First-principles data

Task: estimate the PBEsol result for a neutral Mo vacancy in HfTa2MoC4 [I-4m2] (32-atom cell, from the pure elements).
Answer: formation enthalpy 3.4 eV

Q: What does r²SCAN+D3(BJ)-ATM give for the point defect Pt_Si in ThSi2-type YSi2 [I4_1/amd] (1 in 20)?
A: The N(E) within ~0.4 eV of EF is 0.395 states/eV per atom.

Task: estimate the r2SCAN result for a sheet of In4Se3S.
Answer: theoretical bandgap 2.0 eV

Task: estimate the r2SCAN result for chalcopyrite-type ZnGeP2.
Answer: bulk modulus K 84 GPa
As measured, it has a bulk modulus of 79 GPa (energy-dispersive x-ray diffraction in a diamond anvil cell).